Task: estimate the AM05 result for L12 PdCu3 (Pm-3m).
Answer: cell volume per atom 12.2 Å3/atom
As measured, it has a volume of 12.56 Å³/atom (diffraction).